1. SrLaGaO4 (space group I4mm): r2SCAN (remark: without LO-TO splitting) maximum zone-center phonon frequency (no LO-TO splitting) 653 cm^-1 [measured: SrLaGaO4 (alloy, I4/mmm): highest zone-centre phonon 663.2 cm⁻¹ (300 K, infrared reflectance fit)]
2. tetragonal CrPt4AuP (space group P4/mmm, tetragonal): HSE06 (remark: without LO-TO splitting) maximum zone-center phonon frequency (no LO-TO splitting) 349 cm^-1
3. monoclinic Ba2Ag2Te2Se (space group C2/m, monoclinic): PBEsol (remark: without LO-TO splitting) maximum zone-center phonon frequency (no LO-TO splitting) 171 cm^-1
4. orthorhombic Mg3PbH2 (space group Cmcm, orthorhombic): HISS (remark: without LO-TO splitting) maximum zone-center phonon frequency (no LO-TO splitting) 1354 cm^-1
5. CO2-III (space group Cmce), +2.25% biaxial strain in the (010) plane, other dimensions held: rVV10 (remark: without LO-TO splitting) maximum zone-center phonon frequency (no LO-TO splitting) 2291 cm^-1 [measured: CO2 (alpha-CO2 (cubic), Pa-3): highest zone-centre phonon 2344 cm⁻¹ (film, 65 K, infrared transmission spectroscopy)]
6. monoclinic RuCo2Ni2 (space group C2/m, monoclinic): PET-OMat-S (machine-learned potential) (remark: without LO-TO splitting) maximum zone-center phonon frequency (no LO-TO splitting) 258 cm^-1
7. monoclinic C10H10Br4 (space group P2_1/c, monoclinic), under an applied pressure of 4 GPa: r2SCAN+D3(BJ) (remark: without LO-TO splitting) maximum zone-center phonon frequency (no LO-TO splitting) 3216 cm^-1
8. tetragonal Mg5Lu (space group P4/mmm, tetragonal): PET-MAD-S 1.6 (machine-learned potential) (remark: without LO-TO splitting) maximum zone-center phonon frequency (no LO-TO splitting) 248 cm^-1
9. C3H9Br2IO (space group C2/c): MACE-MPA-0 (machine-learned potential) (remark: without LO-TO splitting) maximum zone-center phonon frequency (no LO-TO splitting) 3122 cm^-1
10. orthorhombic LiUFe4Sb4 (space group Cmmm, orthorhombic): PET-OMat-S (machine-learned potential) (remark: without LO-TO splitting) maximum zone-center phonon frequency (no LO-TO splitting) 230 cm^-1
11. tetragonal CoNi2Pd2Cu3 (space group P4mm, tetragonal): PET-OMat-S (machine-learned potential) (remark: without LO-TO splitting) maximum zone-center phonon frequency (no LO-TO splitting) 256 cm^-1
12. C6H4S4 (space group P21/c), at 3 GPa: rVV10 (remark: without LO-TO splitting) maximum zone-center phonon frequency (no LO-TO splitting) 3162 cm^-1